First-principles data

We ran rev-vdW-DF2 on MoTaS₄ (space group P6̄m2) and found that its lattice constant a is 3.246 Å and its lattice constant c is 12.26 Å. When a fcc LaH₃(110) slab (7.9 Å slab) is calculated with PET-OMAD-S (machine-learned potential), the surface energy is -0.5 J/m2. We ran DFT-PBE on a ReSTe(001) slab (space group F4̄3m) (5.1 Å slab) and found that its surface energy is 0.5 J/m2. As measured, CaAl2Si2 (P-3m1) has a volume of 21.11 Å³/atom (diffraction). When CaAl2Si2 (space group P-3m1) is calculated with DFT-PBE, the volume is 21 Å³/atom. When LiAg₃Pd₂H₄ (space group Amm2) is calculated with DFT-PBEsol, the density of states within about 0.4 eV of the Fermi level is 0.152 states/eV per atom. When spinel Si₂GeN₄ is calculated with DFT-PBEsol (remark: doubtful), the formation energy is -0.8 eV/atom. When a sheet of CdI2-type MgBr2 (space group P-3m1) (2 layers) is calculated with PBE+D3, the ionization energy is 7.2 eV. When phosphorus incorporated on the oxygen sublattice (P_{O}) (6-fold site) in Mg₂H₂O₃ (space group P3̄m1) (1-in-12 replacement) is calculated with r2SCAN+D4, the net spin moment of the cell is 1 μB and the largest spin moment on one atom is 0.324 μB. We ran DFT-PBE on a Mn₂AlSb(001) slab (space group P2₁) (4.9 Å slab) and found that its surface energy is 0.9 J/m2. We ran rev-vdW-DF2 on a nanosheet of SnGeSeTe (space group Pmc2₁) (4-layer) (remark: doubtful) and found that its electron affinity is 3.8 eV. In experiments on GeSe (Pnma), the electron affinity is 4.27 eV (ionisation energy less the band gap). We ran rev-vdW-DF2 on a nanosheet of alpha-GeSe (2-layer) and found that its electron affinity is 3.7 eV. We ran PET-MAD-S 1.6 (machine-learned potential) on a neutral C vacancy in Si2CGe (space group P3m1) (under +2% of biaxial strain in the (0001) plane (on the ordered crystal's own axes), 36-atom cell, from the pure elements) and found that its formation energy is -0.1 eV. Experiment gives bulk HfO2 (phase not stated) a band gap of 5.8 eV (approximate). When the (100) surface of HfO2 (space group P42/nmc) (8.9 Å film) is calculated with DFT-PBE, the calculated band gap is 3.2 eV. When a neutral hydrogen interstitial (Hᵢ) in Rb₂S (space group Pnma) (in the sulfur-rich limit, using a cell of 24 atoms) is calculated with DFT-PBE (remark: doubtful: it includes the strain energy of another functional's geometry), the formation energy is 1.8 eV. In the lab, bulk Ba2YNbO6 (Fm-3m) shows a band gap of 3.8 eV (powder, diffuse reflectance). When a Ba₂YNbO₆(110) slab (space group Fm3̄m) (6.0 Å slab) is calculated with DFT (r2SCAN), the calculated smallest direct gap is 2.792 eV. When an InGaAlP₃(112̄0) slab (space group P3m1) (8.0 Å slab) is calculated with HSE06@PBE, the calculated smallest direct gap is 2.342 eV.